RPBE gives ZrSnS3 in Pnma (remark: it relaxed far from the starting structure) a lattice parameter a of 10.752 Å, a unit cell dimension b of 3.776 Å and a cell parameter along the c axis of 17.369 Å. When ZrSnS3 (Pnma) is measured, a = 9.188, b = 3.717, c = 13.839 Å (diffraction, on the paper's own axes).
DFT-HSE06 predicts that double perovskite Ba2O6TaY in #225 has a lattice parameter a of 8.443 Å. In the lab, it shows a = 8.435 Å (diffraction).
RPBE gives monoclinic Br3Ga in #14 (remark: it relaxed far from the starting structure) a lattice parameter a of 10.103 Å, a unit cell dimension b of 7.154 Å, a cell parameter along the c axis of 13.198 Å and a lattice angle β of 109.87 degrees.
RPBE gives cubic GeLi2Zn in #216 a lattice parameter a of 6.251 Å. Experiment gives it a = 6.114 Å (cubic, single crystal, 173 K, single-crystal X-ray diffraction).